Computed values

HSE06 hybrid DFT predicts that GeSn3O4 in Amm2 (remark: doubtful: it includes the strain energy of another functional's geometry) has a formation energy of -1.14 eV per atom.
DFT (PBEsol) gives Sc4Au6CuAg in I4mm a formation energy of -0.73 eV per atom.
r2SCAN meta-GGA predicts that RhPdCu6 in No. 123 has a formation energy of -0.03 eV per atom.
DFT (PBEsol) gives Ga2In2BN5 in No. 44 a formation energy of -0.18 eV per atom.
MACE-MPA-0+D3(BJ) (machine-learned potential) gives ordered BaHf0.5Zr0.5N2 in No. 82 a formation energy of -1.34 eV per atom.
vdW-DF2 predicts that Rb2YScSe2S2 in No. 10 has a formation energy of -1.91 eV per atom.
optB86b-vdW predicts that Ti3In in No. 123 has a formation energy of -0.10 eV per atom.
DFT-LDA predicts that ordered MgSn0.5Ge0.5N2 in No. 31 (remark: doubtful: it includes the strain energy of another functional's geometry) has a formation energy of -0.75 eV per atom.
DFT (PBEsol) gives ordered GaP0.2As0.6Sb0.2 in No. 44 a formation energy of -0.27 eV per atom.
SCAN gives KC4N3 in P-1 (remark: doubtful: it includes the strain energy of another functional's geometry) a formation energy of 0.02 eV per atom.
MACE-MPA-0+D3(BJ) (machine-learned potential) gives SiSe2 in P21/c a formation energy of -0.43 eV per atom. Experiment gives SiSe2 (Ibam) a formation enthalpy of -180 kJ/mol (298 K, thermochemical tables).
optPBE-vdW gives NaRuO3 in No. 11 a formation energy of -1.40 eV per atom.
DFT-LDA predicts that Hf4N3O in No. 65 has a formation energy of -2.35 eV per atom.
r²SCAN+D3(BJ)-ATM predicts that Hf3Ge3N8 in No. 166 has a formation energy of -0.85 eV per atom.
DFT-LDA gives ordered Cd0.5Hg0.5S0.5Te0.5 in No. 160 (remark: doubtful: it includes the strain energy of another functional's geometry) a formation energy of -0.31 eV per atom.
r2SCAN meta-GGA predicts that B4N3P in No. 8 has a formation energy of -0.68 eV per atom.
SevenNet-l3i5 (machine-learned potential) gives Hf2TaTi3N6 in R32 a formation energy of -1.60 eV per atom.
DFT-LDA gives Ga2AlN2P in No. 156 (remark: doubtful: it includes the strain energy of another functional's geometry) a formation energy of -0.58 eV per atom.
SevenNet-0 (machine-learned potential) gives scandium niobate in No. 15 a formation energy of -3.01 eV per atom.
HSE06 hybrid DFT predicts that ZrV2O4 in No. 74 has a formation energy of -2.93 eV per atom.
DFT (PBEsol) predicts that Ca4NPSe in No. 63 has a formation energy of -1.36 eV per atom.
r2SCAN meta-GGA predicts that cadmium metaphosphate in No. 162 has a formation energy of -2.00 eV per atom.
AM05 predicts that Rb4AuI2Cl in No. 10 (remark: doubtful: it includes the strain energy of another functional's geometry) has a formation energy of -1.26 eV per atom.
rev-vdW-DF2 gives BSe in P-3m1 a formation energy of -0.15 eV per atom.